First-principles data

| formula | symmetry | case | functional | remark | result | measured |
|---|---|---|---|---|---|---|
| BaCaHf<sub>2</sub>O<sub>6</sub> | Fm-3m | - | PBEsol+U | doubtful | harmonic mean of the directional hole effective masses 1.264 m0 | - |
| In<sub>4</sub>Ga<sub>2</sub>P<sub>3</sub>As<sub>3</sub> | Cm | - | HSEsol | - | calculated E<sub>gap</sub> 0.93 eV | - |
| SrMn<sub>2</sub>As<sub>2</sub> | P-3m1 | spins alternating (11-20) planes | LDA | - | maximum local spin moment 2.174 Bohr magnetons; E − E<sub>FM</sub> (FM-initialized reference) 16.60 meV per Mn atom | SrMn2As2 (trigonal CaAl2Si2-type, P-3m1): ordered moment 3.6 μB (for Mn, neutron diffraction) |
| In<sub>2</sub>GaAlAs<sub>4</sub> | R3m | - | SevenNet-0+D3(BJ) (machine-learned potential) | - | mean atomic volume 25.5 Å³ per atom | - |
| silver monoiodide | - | nanosheet | GGA-PBE | - | electron affinity χ 3.58 eV | - |
| GdNiAl<sub>3</sub> | I4mm | - | PW91 | - | average DOS within approximately ±0.2 eV of the Fermi level 0.505 states/eV per atom; spin polarization near the Fermi level -11.65 %; maximum local spin moment 6.993 Bohr magnetons | - |
| Cs4CdNi3F12 | R-3m | +2.4% biaxial strain in the (0001) plane | PET-OMat-S+D3(BJ) (machine-learned potential) | - | strain energy 4.969 meV atom⁻¹; average in-plane stress (tensile positive) 1.890 GPa | - |
| Cd<sub>2</sub>SeTe | R3m | -1.5% biaxial strain in the (0001) plane | GGA-PBE | - | strain perpendicular to the (0001) plane 1.214 % | - |
| silicon(IV) oxide | Cm | - | PBE0@PBE | - | calculated E<sub>gap</sub> 8.06 eV | SiO2 (α-quartz, P3121): band gap 8.9 eV |
| K<sub>2</sub>NaYF<sub>6</sub> double perovskite | - | - | PET-MAD-S 1.6+D3(BJ) (machine-learned potential) | - | B<sub>0</sub> 43 GPa | - |
| AlInP<sub>2</sub> | P3m1 | - | MACE-MPA-0 (machine-learned potential) | - | enthalpy of formation -0.20 eV per atom | - |
| Zr3TiN2 | Imma | Ima2 order | revTPSS | doubtful: it includes the strain energy of another functional's geometry | enthalpy of formation -1.31 eV per atom | - |
| Mg<sub>3</sub>SeTe<sub>2</sub> | Imm2 | - | rev-vdW-DF2 | - | calculated E<sub>gap</sub> 2.12 eV | - |
| Heusler Ni<sub>2</sub>MnIn | - | - | AM05 | - | average DOS within approximately ±0.2 eV of the Fermi level 0.678 states/eV per atom; mean magnitude of the group velocity on the Fermi surface 4.524 10⁵ m/s; spin polarization near the Fermi level -32.85 %; maximum local spin moment 3.398 Bohr magnetons | ordered moment 3.7 μB (for Mn, 15 K, XMCD) |
| Hf<sub>2</sub>TiNbN<sub>4</sub> | Pmn2<sub>1</sub> | - | GGA-PBE | - | a 3.062 Å; length of lattice vector b 10.82 Å; cell parameter along the c axis 5.294 Å; crystal density 10.48 g/cm3; average nearest-neighbor distance 2.196 Å; minimum distance from Ti to its nearest neighbors 2.178 Å | - |
| GdGa<sub>2</sub>AlO<sub>6</sub> | Cm | - | GGA-PBE | - | calculated E<sub>gap</sub> 2.20 eV | - |
| Ga<sub>2</sub>BAl<sub>3</sub>N<sub>6</sub> | P31m | -2% biaxial strain in the (0001) plane | GGA-PBEsol | - | calculated direct band gap 3.579 eV | - |
| Al<sub>3</sub>B<sub>3</sub>N<sub>4</sub>P<sub>2</sub> | Amm2 | - | PBE+D3(BJ) | - | harmonic mean of the directional hole effective masses 0.508 m0 | - |
| diindium trioxide | Pnma | - | SevenNet-l3i5+D3(BJ) (machine-learned potential) | - | energy difference ΔE with respect to the Ia-3 phase 197.8 meV atom⁻¹ | - |
| InGa<sub>5</sub>P<sub>6</sub> | Cm | - | GFN1-xTB (tight binding) | - | mean atomic volume 22.9 Å³ per atom | - |
| potassium calcium trifluoride fluoroperovskite | Pm-3m | - | PBEsol+D3(BJ) | - | lowest optical-branch frequency at the BZ center (negative for an imaginary mode) -31.14 cm-1; mean clamped-ion dielectric constant 2.094; long-wavelength index of refraction (isotropic average) 1.447; birefringence Δn (n<sub>e</sub> − n<sub>o</sub>) 0.000 | KCaF3 (Pnma): refractive index 1.388 (at 589 nm) |
| wurtzite CdS | P63mc | -1.2% uniaxial strain along [0001] | PET-OMAD-S (machine-learned potential) | - | mean atomic volume 24.7 Å³ per atom | unstrained CdS (P63mc): volume 25.12 Å³/atom (diffraction) |
| V6RuGe | Pm-3 | - | MACE-MPA-0 (machine-learned potential) | - | G<sub>H</sub> 85.39 GPa; Young's modulus E in the Hill approximation 223.5 GPa; C11 317.1 GPa; C12 133.1 GPa; C44 81.24 GPa; polycrystalline Poisson's ratio ν (Hill average) 0.308 | - |
| 3C-SiC | F-43m | +2% biaxial strain in the (111) plane | CHGNet 0.3.0 (machine-learned potential) | - | mean atomic volume 10.7 Å³ per atom | unstrained SiC (F-43m): volume 10.35 Å³/atom (diffraction) |